Simulation summary

tetragonal SrHg$_2$F$_6$ (I4/mmm, #139) | r2SCAN | cell volume per atom 15 A^3/atom
monoclinic CaBiO$_2$Br (P2$_1$/m, #11) | r2SCAN+rVV10 | cell volume per atom 21 A^3/atom
hexagonal Zr$_5$Ir$_3$H (P6$_3$/mcm, #193) | r2SCAN | cell volume per atom 17 A^3/atom
orthorhombic KNaSO$_4$ (Cmcm, #63) | r2SCAN | cell volume per atom 14 A^3/atom [experimental value: KNaSO4 (P3m1): volume = 13.96 Å³/atom (diffraction)]
rhombohedral scandium aluminate (R3c, #161) | PBEsol | cell volume per atom 10 A^3/atom [experimental value: ScAlO3 (Pnma): volume = 9.30 Å³/atom (293 K, diffraction)]
monoclinic Na$_5$AuSe$_{12}$ (P2$_1$, #4) | r2SCAN+rVV10 | cell volume per atom 26 A^3/atom [experimental value: volume = 26.40 Å³/atom (diffraction)]
tetragonal RePt$_4$ (I4/m, #87) | r2SCAN | cell volume per atom 15 A^3/atom
rhombohedral sodium hexanitroiridate(III) (R$\bar{3}$m, #166) | r2SCAN | cell volume per atom 12 A^3/atom [experimental value: volume = 12.34 Å³/atom (diffraction)]
HgInCl4 (P-1) | r2SCAN+rVV10 | cell volume per atom 27 A^3/atom
rhombohedral Ca$_2$Si$_2$I (R$\bar{3}$m, #166) | r2SCAN+rVV10 | cell volume per atom 25 A^3/atom
cubic Hg$_3$In (Pm$\bar{3}$m, #221) | PBEsol | cell volume per atom 24 A^3/atom
rhombohedral Li$_2$Zr$_2$NbN$_4$ (R$\bar{3}$m, #166) | PBEsol | cell volume per atom 10 A^3/atom
monoclinic PbSn$_2$As$_3$ (C2/m, #12) | r2SCAN+rVV10 | cell volume per atom 28 A^3/atom
hexagonal Tl$_3$TaSe$_2$ (P$\bar{6}$m2, #187) | r2SCAN+rVV10 | cell volume per atom 25 A^3/atom
triclinic Sb$_4$Br$_3$ (P$\bar{1}$, #2) | r2SCAN+D4 | cell volume per atom 36 A^3/atom
Ca2GaSi3 (R3m) | r2SCAN | cell volume per atom 22 A^3/atom